DFT results

r2SCAN gives MgNiGa2 (space group Cmcm) an electrical resistivity along the a axis at room temperature of 9.0 uOhm cm, a 300 K resistivity in the b direction of 18 uOhm cm and a ρ_c(300 K) of 8.7 uOhm cm.
r2SCAN gives ZrMoP (space group P-62m) an electrical resistivity along the a axis at room temperature of 75 uOhm cm and a ρ_c(300 K) of 34 uOhm cm.
PBEsol+SOC predicts that Mg4RuIrGe2 (space group P-6m2) has an electrical resistivity along the a axis at room temperature of 23 uOhm cm and a ρ_c(300 K) of 94 uOhm cm.
r2SCAN gives HfAuGa (space group P-6m2) an electrical resistivity along the a axis at room temperature of 44 uOhm cm and a ρ_c(300 K) of 89 uOhm cm.
PBEsol+SOC gives CaTaIr2Al (space group I-4m2) an electrical resistivity along the a axis at room temperature of 47 uOhm cm and a ρ_c(300 K) of 33 uOhm cm.
r2SCAN predicts that Hf2In5 (space group P4/mbm) has an electrical resistivity along the a axis at room temperature of 66 uOhm cm and a ρ_c(300 K) of 15 uOhm cm.
r2SCAN predicts that Zr6GaBi2 (space group P-62m) has an electrical resistivity along the a axis at room temperature of 120 uOhm cm and a ρ_c(300 K) of 28 uOhm cm.
r2SCAN gives Y2CuGa3 (space group P3m1) an electrical resistivity along the a axis at room temperature of 24 uOhm cm and a ρ_c(300 K) of 100 uOhm cm.
PBEsol+SOC predicts that Sn4As3 (space group R-3m) has an electrical resistivity along the a axis at room temperature of 15 uOhm cm and a ρ_c(300 K) of 34 uOhm cm. Experiment gives it a resistivity of 34 μΩ cm (single crystal, in the basal plane, 300 K, four-probe).
r2SCAN predicts that ZrTiN (space group Pmmn) has an electrical resistivity along the a axis at room temperature of 29 uOhm cm, a 300 K resistivity in the b direction of 44 uOhm cm and a ρ_c(300 K) of 64 uOhm cm.
PBEsol predicts that Y5Zr3Ni16As12 (space group P-62m) has an electrical resistivity along the a axis at room temperature of 590 uOhm cm and a ρ_c(300 K) of 80 uOhm cm.
r2SCAN predicts that MgPd5Zn2 (space group I4/mmm) has an electrical resistivity along the a axis at room temperature of 6.9 uOhm cm and a ρ_c(300 K) of 8.8 uOhm cm.
r2SCAN gives ScMo (space group P4/nmm) an electrical resistivity along the a axis at room temperature of 15 uOhm cm and a ρ_c(300 K) of 41 uOhm cm.
r2SCAN gives ErSi (space group Cmcm) an electrical resistivity along the a axis at room temperature of 64 uOhm cm, a 300 K resistivity in the b direction of 35 uOhm cm and a ρ_c(300 K) of 11 uOhm cm.
r2SCAN predicts that Ta5As4 (space group I4/m) has an electrical resistivity along the a axis at room temperature of 70 uOhm cm and a ρ_c(300 K) of 29 uOhm cm.
PBEsol predicts that GdRhSi3 (space group I4mm) has an electrical resistivity along the a axis at room temperature of 29 uOhm cm and a ρ_c(300 K) of 47 uOhm cm.